Computed values

Task: estimate the r2SCAN result for Pb8Zn(BO3)6 (R-3) (at 300 K).
Answer: four-phonon share of heat-carrying phonon scattering in per cent 21 and percentage of lattice thermal conductivity from wave-like tunnelling 53

Task: estimate the r²SCAN+rVV10 result for Cu3NbS4(110) (P-43m) covered by MgF2(100) (P42/mnm).
Answer: work of separation (WoS) 0.34 J/m² and interface dipole -1.59 eV

Task: estimate the HSE06 result for Ge vacancy in Ca2Ge (Pnma) (remark: further charges may be stable).
Answer: double donor level (2+/+) above E_v 0.46 eV, double donor level (2+/+) below E_c 0.28 eV, donor level (+/0) above E_v 0.69 eV and donor ionization energy (+/0) 0.05 eV

Q: What does r2SCAN give for Ba2 Ir1 O6 Pb1 (C2/m, no. 12)?
A: The electric field gradient V_zz at Ir is 1.99 ×10²¹ V/m², the (V_xx − V_yy)/V_zz at the Ir site is 0.62, the absolute value of eQV_zz/h at the iridium nucleus is 39.2 MHz and the highest-frequency Ir NQR line is 20.8 MHz.

Q: What does HSE06 give for Cu2 F6 K1 Tl1 (Fm-3m, no. 225)?
A: The size of the largest magnetic moment inside any copper atomic sphere is 0.88 Bohr magnetons.

Q: What does r²SCAN + spin-orbit coupling give for Fe1 Ga1 Nb4 (P4/mcc, no. 124)?
A: The magnetocrystalline anisotropy constant is -0.17 MJ/m³ and the magnetocrystalline anisotropy energy is -0.11 meV per magnetic atom.

Q: What does r²SCAN+rVV10 give for silver cyanate (P21/m, no. 11)?
A: The Ag RMS displacement per axis at 0 K is 0.057 Å, the C RMS displacement per axis at 0 K is 0.069 Å, the O RMS displacement per axis at 0 K is 0.085 Å and the N RMS displacement per axis at 0 K is 0.074 Å.

Q: What does r²SCAN+rVV10 give for Ba8SbP4 (F-43m)?
A: The total magnetic moment per atom is 0.00 μB/atom.

Q: What does r²SCAN + spin-orbit coupling give for Fe14 Ir1 Ni1 (Cmmm, no. 65)?
A: The magnetocrystalline anisotropy constant is 0.22 MJ/m³, the magnetocrystalline anisotropy energy is 0.017 meV per magnetic atom, the anisotropy field B_a is 0.23 T, the dimensionless magnetic hardness (κ) is 0.22 and the upper bound on (BH)_max is 393 kJ/m³.

Q: What does HSE06 + spin-orbit coupling give for negative charge carriers (e⁻) in Ge1 Na2 S3 (P21/c, no. 14)?
A: The highest power factor normalised by the relaxation time at room temperature is 8.0 ×10¹⁰ W/(m K² s), the highest power factor normalised by the relaxation time at 600 K is 14 ×10¹⁰ W/(m K² s) and the highest power factor normalised by the relaxation time at 900 K is 17 ×10¹⁰ W/(m K² s).

Q: What does r2SCAN give for calcium ferrite (CaFe2O4)?
A: The Curie-Weiss temperature θ_CW is -591 K.
Measurements on it find a Curie-Weiss temperature of -580 K.

Q: What does HSE06 + spin-orbit coupling give for lanthanum copper oxytelluride (P4/nmm, no. 129)?
A: The undoped Seebeck coefficient at 900 K is -38 μV K⁻¹.

Task: estimate the r²SCAN+rVV10 result for Ba2 In1 S5 Ti1 (Cmc21, no. 36).
Answer: AFM ordering temperature (T_N) 16 K, mean-field ordering temperature 72 K, Curie-Weiss temperature θ_CW 58 K and spin-wave velocity v_sw (maximum) 5.3 km/s

Q: What does r²SCAN + spin-orbit coupling give for Fe4 Ta5 V1 (P4/mmm, no. 123)?
A: The μ_orb of V (spins ∥ c) is -0.111 Bohr magnetons and the μ_orb of V (spins ∥ [110]) is -0.088 Bohr magnetons.

Q: What does r²SCAN + spin-orbit coupling give for In1 Ni3 (Pmmn, no. 59)?
A: The magnetocrystalline anisotropy constant is 0.26 MJ/m³ and the magnetocrystalline anisotropy energy is 0.028 meV per magnetic atom.

Task: estimate the r2SCAN result for the Mössbauer hyperfine parameters of 197Au in Au1 Ga2 Y1 Zn1 (I-4m2, no. 119).
Answer: Au quadrupole splitting -0.90 mm/s, electric field gradient V_zz at Au -8.44 ×10²¹ V/m² and (V_xx − V_yy)/V_zz at the Au site 0.00

Task: estimate the r2SCAN result for Co1 Mg2 Sc1 (P4mm, no. 99).
Answer: mean spins by Hirshfeld partitioning (Co) 1.16 μB

Task: estimate the r²SCAN with HSE06 band edges result for interstitial O in SrIn2O4 (Pnma) (remark: further charges may be stable).
Answer: transition level (0/2-) above E_v 2.95 eV and transition level (0/2-) below E_c 0.51 eV

Task: estimate the r²SCAN+rVV10 result for InN(0001)A (P63mc) covered by CaZn2As2(0001) (P-3m1).
Answer: interface dipole 0.58 eV

Q: What does r²SCAN+rVV10 with HSE06 band edges give for Al_Sn in tin(IV) iodate (P-1, no. 2) (Δμ from equilibrium with the host's decomposition products)?
A: The formation energy with the Fermi level at midgap is 0.26 eV.

Q: What does r2SCAN give for Ba2 Bi1 F8 (Imm2, no. 44)?
A: The electron m* (∥ b) is 13 m₀.

Task: estimate the r2SCAN result for F1 K2 O10 Sc1 Si4 (I4/m, no. 87) (temp. 300 K).
Answer: ω at 50% κ_ph accumulation (100 nm grains) 107 cm-1

Q: What does r2SCAN give for Sr2CeIrO6 (P21/c)?
A: The calculated E_g (with SOC) is 0.22 eV.
Experiment gives it a band gap of 0.3 eV (activation fit to high-temperature resistivity).

Q: What does HSE06 give for Cd1 O6 Pt1 Sb1 (P-31c, no. 163)?
A: The size of the largest magnetic moment inside any platinum atomic sphere is 0.36 Bohr magnetons and the size of the largest magnetic moment inside any oxygen atomic sphere is 0.21 Bohr magnetons.